A neutral Sn antisite on the Si site (Sn_Si) (site 1 of 7) in triclinic SnGe4Si7 (P1) (24-atom supercell) was studied in HSE06@PBE, where its calculated width of the largest electronic gap close to E_F equals 0.763 eV and its calculated ε(lowest unoccupied) − ε(highest occupied) equals 0.763 eV.

cubic CsI (Fm-3m) was studied in GGA-PBE, where its ΔE_f equals -1.67 eV/atom. As measured, CsI (Pm-3m) has a formation enthalpy of -1.819 eV/atom (298 K, thermochemical tables).

Within r²SCAN, substitutional Cu on the Mg site (Cu_Mg) in cubic ZnMg3O4 (Pm-3m) (1 of 12 replaced) is found to have a total magnetic moment per cell of 1 Bohr magnetons and a maximum local spin moment of 0.687 Bohr magnetons.

A (101)-oriented surface of tetragonal Fe2SrAs2 (I4/mmm) (11.3-Å-thick slab) was studied in GGA-PBE (remark: doubtful), where its N(E) within ~0.2 eV of E_F equals 1.140 states/eV per atom.

A neutral Sc vacancy in rock-salt ScN (Fm-3m) (32-atom cell) was studied in GGA-PBE, where its N(E) within ~0.4 eV of E_F equals 0.258 states/eV per atom.

A sheet of monoclinic Sb4Se3Te3 (Pm) (1 layer thick) was studied in r2SCAN+D3(BJ), where its cleavage energy E_cl equals 0.33 J m-2.

Within RPBE, a neutral Ge monovacancy (V_Ge) (site 1 of 3) in monoclinic SnGe3Se2Te2 (Pm) (32-atom supercell, elemental reference states) (remark: doubtful: it includes the strain energy of another functional's geometry) is found to have a formation enthalpy of 0.48 eV.

Within revTPSS, a sheet of NaOH is found to have an E_vac − E_CBM of 1.21 eV.

Within GGA-PBEsol, GaAlO3 (R32) is found to have a volume of 9.3 Å³/atom.

Within r2SCAN+rVV10, a sheet of α-AgF2 (Pbca) (2 layers) is found to have a work function φ of 7.14 eV.

A (100)-oriented surface of tetragonal SnSb (P4/mmm) (15.5-Å-thick slab) was studied in DFT-LDA, where its N(E) within ~0.2 eV of E_F equals 0.522 states/eV per atom.

Within PBE0@PBE, Ga2AlInO6 (R3) is found to have a calculated energy gap of 5.07 eV.

Within PET-OMAD-S (machine-learned potential), TiMoAl4 (C2/m) (remark: without LO-TO splitting) is found to have a highest optical phonon frequency at Γ of 419 cm-1.

Within vdW-DF-cx, cubic Ni2RhIrMo12 (Fm-3) is found to have a volume of 14.7 Å³/atom.

Li4Ti2SiGeO10 (P-4m2) was studied in GGA-PBEsol, where its electron effective mass equals 2.14 m_0.

Within GGA-PBE, hexagonal SnFe2Ge (P-6m2) is found to have a magnetic moment of 0.70 μB/atom.

Within GGA-PBE, substitutional O on the N site (O_N) (next to 3 Hf and 3 Nb) in hexagonal Nb4ZrHf3N8 (P-6m2) (1 of 16 replaced) is found to have a N(E) within ~0.4 eV of E_F of 0.358 states/eV per atom.

SiO2 (Cc) was studied in non-SCC DFTB (tight binding), where its volume equals 14.3 Å³/atom. Experiment gives it a volume of 14.74 Å³/atom (diffraction).

Within rSCAN, the (110) surface of rock-salt KCl (Fm-3m) (11.0 Å film) is found to have an ionization potential of 6.10 eV. When KCl (Fm-3m) is measured, the ionisation energy is 8.6 eV (slow-electron absorption).

Ge substituting for C (next to 2 Nb and 4 Ta) in TaNbCN (Pmm2) (1 in 8) was studied in r²SCAN, where its lattice parameter a equals 2.889 Å, its length of lattice vector b equals 3.045 Å, its lattice parameter c equals 10.52 Å, its mean dopant-site bond length (CN = 6) equals 2.434 Å and its lattice volume change on a per-atom basis equals 3.828 %.

MgZnSe2 (P3m1) was studied in GGA-PBE, where its minimum optical phonon frequency ω_min at the Γ point (imaginary modes negative) equals 37.12 cm-1 and its average high-frequency dielectric constant equals 5.872.

NiAl4 (I4/m) was studied in DFT-LDA, where its N(E) within ~0.2 eV of E_F equals 0.404 states/eV per atom.

A (11-20)-oriented surface of rhombohedral BiNbLi2O6 (R-3) (10.5-Å-thick slab) was studied in GGA-PBE, where its ionization potential equals 7.12 eV.

monoclinic In2Sc3YN6 (C2/m) was studied in DFT-LDA, where its volume equals 12.0 Å³/atom.